Simulation summary

When white tin (elemental tin) (-2% (001) biaxial strain) is calculated with PBEsol, the unit-cell parameter a is 5.712 Å, the c-axis lattice parameter is 3.199 Å, the ρ is 7.554 g/cc, the mean NN distance is 2.966 Å, the shortest Sn nearest-neighbour distance is 2.966 Å and the maximum distance from Sn to its first-shell neighbors is 3.199 Å. As measured, unstrained Sn (white tin, I41/amd) has a density of 7.28 g/cm³ (293 K). As measured, unstrained Sn (white, I41/amd) has a = 5.831, c = 3.176 Å.
We ran r²SCAN on hexagonal VTa4N5 in P-6m2, hexagonal and found that its unit-cell parameter a is 2.911 Å, its c-axis lattice parameter is 14.19 Å, its ρ is 13.47 g/cc, its mean NN distance is 2.190 Å, its shortest Ta nearest-neighbour distance is 2.209 Å and its maximum distance from Ta to its first-shell neighbors is 2.224 Å.
When monoclinic GeSiN2O in Cc, monoclinic (+0.5% (100) biaxial strain) is calculated with PBE, the unit-cell parameter a is 9.193 Å, the unit-cell edge length b is 5.716 Å, the c-axis lattice parameter is 5.055 Å, the ρ is 3.619 g/cc, the mean NN distance is 1.708 Å and the shortest O nearest-neighbour distance is 1.637 Å.
We ran LDA on rocksalt hafnium(III) nitride in Fm-3m, cubic and found that its unit-cell parameter a is 4.464 Å, its ρ is 14.38 g/cc, its mean NN distance is 2.232 Å, its shortest N nearest-neighbour distance is 2.232 Å and its maximum distance from N to its first-shell neighbors is 2.232 Å. Experimentally, it has a = 4.524 Å (B1 (NaCl)) and a density of 13.8 g/cm³ (cubic, 298 K).
When La2NiSiS6 in P4/mmm is calculated with PBEsol, the unit-cell parameter a is 4.531 Å, the c-axis lattice parameter is 9.032 Å, the ρ is 4.988 g/cc and the mean NN distance is 2.430 Å.
We ran PBEsol on tetragonal ordered Cd0.25Zn0.25Hg0.5Te in P-42m, tetragonal (ε_[001] = +2%, uniaxial) and found that its unit-cell parameter a is 6.354 Å, its c-axis lattice parameter is 6.529 Å, its ρ is 6.863 g/cc, its mean NN distance is 2.717 Å, its shortest Cd nearest-neighbour distance is 2.811 Å and its maximum distance from Cd to its first-shell neighbors is 2.811 Å.
We ran PBE on β-FeB in Pnma (-2.4% biaxial strain in the (100) plane) and found that its unit-cell parameter a is 5.559 Å, its unit-cell edge length b is 2.877 Å, its c-axis lattice parameter is 3.899 Å, its ρ is 7.100 g/cc, its mean NN distance is 1.930 Å and its shortest Fe nearest-neighbour distance is 2.096 Å. As measured, FeB (Pnma) has a = 5.502, b = 2.948, c = 4.06 Å (300 K, diffraction, on the paper's own axes). As measured, unstrained FeB (Pnma) has a density of 6.706 g/cm³ (X-ray).
When hexagonal GaBNP in P-6m2, hexagonal (ε_[11-20] = +0.8%, uniaxial) is calculated with PBE+D3(BJ), the unit-cell parameter a is 3.199 Å, the c-axis lattice parameter is 6.713 Å, the ρ is 3.485 g/cc, the mean NN distance is 1.848 Å, the shortest P nearest-neighbour distance is 1.847 Å and the maximum distance from P to its first-shell neighbors is 1.854 Å.
When Ti2N2O in Cmc21 is calculated with PBEsol, the unit-cell parameter a is 10.03 Å, the unit-cell edge length b is 5.981 Å, the c-axis lattice parameter is 5.427 Å, the ρ is 2.853 g/cc and the mean NN distance is 1.843 Å.
When monoclinic Sn4GeSi7 in Pm, monoclinic (-1% (001) biaxial strain) is calculated with PBEsol, the unit-cell parameter a is 7.061 Å, the unit-cell edge length b is 4.084 Å, the c-axis lattice parameter is 10.05 Å, the ρ is 4.261 g/cc, the mean NN distance is 2.418 Å and the shortest Ge nearest-neighbour distance is 2.413 Å.
When WMoAsP in Pmm2 (+4.5% uniaxial strain along [010]) is calculated with PBE, the unit-cell parameter a is 3.233 Å, the unit-cell edge length b is 13.78 Å, the c-axis lattice parameter is 5.611 Å, the ρ is 10.25 g/cc, the mean NN distance is 2.516 Å and the shortest W nearest-neighbour distance is 2.470 Å.
We ran PBEsol on Li2BaSrH6 in P4/mmm and found that its unit-cell parameter a is 3.856 Å, its c-axis lattice parameter is 7.731 Å, its ρ is 3.537 g/cc and its mean NN distance is 2.067 Å.
When monoclinic NiBa2OF5 in C2/c, monoclinic is calculated with PBE+U, the unit-cell parameter a is 8.179 Å, the unit-cell edge length b is 8.412 Å, the c-axis lattice parameter is 8.155 Å and the angle between the a and c axes of the conventional cell is 90.10 °.
When hexagonal Fe5Y in P6/mmm, hexagonal (-1% (0001) biaxial strain) is calculated with PBEsol, the unit-cell parameter a is 4.848 Å, the c-axis lattice parameter is 3.903 Å, the ρ is 7.694 g/cc, the mean NN distance is 2.468 Å, the shortest Fe nearest-neighbour distance is 2.402 Å and the maximum distance from Fe to its first-shell neighbors is 2.424 Å. Experimentally, unstrained Fe5Y (P6/mmm) has a = 4.87, c = 4.06 Å (diffraction).
We ran PBE on KLiBr3 in R-3c and found that its unit-cell parameter a is 7.893 Å, its c-axis lattice parameter is 16.11 Å, its ρ is 3.275 g/cc and its mean NN distance is 2.844 Å.
We ran PBEsol on rhombohedral Mn2BiSbO6 in R3, rhombohedral (+1.5% (0001) biaxial strain) and found that its unit-cell parameter a is 5.602 Å, its c-axis lattice parameter is 13.55 Å, its ρ is 7.255 g/cc, its mean NN distance is 2.028 Å, its shortest O nearest-neighbour distance is 1.952 Å and its maximum distance from O to its first-shell neighbors is 2.133 Å.